Calculated properties

GW (G0W0 from r2SCAN) gives HfSe2 (#166) a calculated least direct gap of 2.53 eV, a quasiparticle weight at valence top of 0.77, a quasiparticle weight at conduction bottom of 0.77, a calculated band gap with spin-orbit coupling of 1.21 eV and a calculated least direct gap with spin-orbit coupling of 2.30 eV. As measured, HfSe2 (1T octahedral layered, P-3m1) has a band gap of 1.13 eV. As measured, HfSe2 (1T, P-3m1) has a smallest direct gap of 2.02 eV (reflectivity).
DFT-HSE06 predicts that FeBO3 (#62) has a calculated least direct gap of 3.56 eV.
DFT-HSE06 predicts that ULi2Na3O6 (#12) has a calculated least direct gap of 0.47 eV.
r2SCAN+rVV10 predicts that SrBaRb2Cl6 (#14) has a calculated least direct gap of 5.93 eV.
DFT-HSE06 predicts that PuICl2 (#63) has a calculated least direct gap of 2.43 eV.
DFT-HSE06 gives AuRb2H (#63) a calculated least direct gap of 0.57 eV, a calculated band gap with spin-orbit coupling of 0.62 eV and a calculated least direct gap with spin-orbit coupling of 0.62 eV.
DFT-HSE06 predicts that C18H15FN2O2 (#2) has a calculated least direct gap of 3.93 eV and a calculated band gap with spin-orbit coupling of 3.84 eV.
r2SCAN+rVV10 gives C2H6O6Sr (#19) a calculated least direct gap of 5.71 eV.
DFT-HSE06 predicts that IrHCl6 (#12) has a calculated least direct gap of 0.89 eV.
DFT-HSE06 predicts that AlSe2H (#28) has a calculated least direct gap of 3.83 eV and a calculated band gap with spin-orbit coupling of 3.73 eV.
DFT-HSE06 predicts that RbFeCl3 (C2/c) has a calculated least direct gap of 3.64 eV.
DFT-HSE06 gives C9H12N4O (#4) a calculated least direct gap of 4.53 eV and a calculated band gap with spin-orbit coupling of 4.53 eV.
DFT-r2SCAN gives MgZr(SO4)3 (R3c) a calculated least direct gap of 4.77 eV.
DFT-HSE06 gives GaCd2KO4 (#121) a calculated least direct gap of 2.40 eV and a calculated band gap with spin-orbit coupling of 2.38 eV.
DFT-HSE06 gives Mo4La3O16F (#2) a calculated least direct gap of 5.09 eV and a calculated band gap with spin-orbit coupling of 5.09 eV.
DFT-HSE06 predicts that Li2YNpO6 (R-3) has a calculated least direct gap of 3.16 eV, a calculated band gap with spin-orbit coupling of 2.81 eV and a calculated least direct gap with spin-orbit coupling of 2.84 eV.
DFT-HSE06 gives Ag2K3O4 (#63) a calculated least direct gap of 2.10 eV.
r2SCAN+rVV10 gives BSe (#42) a calculated least direct gap of 3.26 eV.
DFT-HSE06 gives CuTb2LiO2Se2 (#115) (remark: 4f levels left out) a calculated least direct gap of 2.94 eV.
DFT-HSE06 gives CuLiCs2H4 (#70) a calculated least direct gap of 3.06 eV and a calculated band gap with spin-orbit coupling of 3.05 eV.
DFT-HSE06 gives alpha-SrGeP2O8 a calculated least direct gap of 6.71 eV and a calculated band gap with spin-orbit coupling of 6.50 eV.
DFT-HSE06 predicts that Ga4Y2Ba6O15 (#13) has a calculated least direct gap of 5.33 eV and a calculated band gap with spin-orbit coupling of 5.32 eV.
r2SCAN+U predicts that VTiCrO6 (#102) has a calculated least direct gap of 0.88 eV.
DFT-HSE06 gives Ag3AsF8 (#21) a calculated least direct gap of 3.11 eV and a calculated band gap with spin-orbit coupling of 3.06 eV.
DFT-HSE06 predicts that CaSiTeO6 (#149) has a calculated least direct gap of 5.73 eV, a calculated band gap with spin-orbit coupling of 5.47 eV and a calculated least direct gap with spin-orbit coupling of 5.73 eV.
DFT-HSE06 gives Zn2PdCl8 (C2/m) a calculated least direct gap of 2.18 eV and a calculated band gap with spin-orbit coupling of 2.05 eV.
DFT-HSE06 predicts that BaNpMoO6 (P312) has a calculated least direct gap of 2.40 eV.
DFT-HSE06 gives HfNa2TeO6 (#148) a calculated least direct gap of 4.98 eV, a calculated band gap with spin-orbit coupling of 4.86 eV and a calculated least direct gap with spin-orbit coupling of 4.98 eV.
DFT-HSE06 predicts that CsRbPuO3 (C2/c) has a calculated least direct gap of 2.95 eV.
DFT-HSE06 predicts that IrNaCs3O4 (#15) has a calculated least direct gap of 2.47 eV.
DFT-HSE06 gives Rb2LiGdI6 (Fm-3m) a calculated least direct gap of 3.77 eV and a calculated band gap with spin-orbit coupling of 3.41 eV.
DFT-HSE06 predicts that Ca5Sb2Te2 (#64) has a calculated least direct gap of 1.25 eV, a calculated band gap with spin-orbit coupling of 1.06 eV and a calculated least direct gap with spin-orbit coupling of 1.06 eV.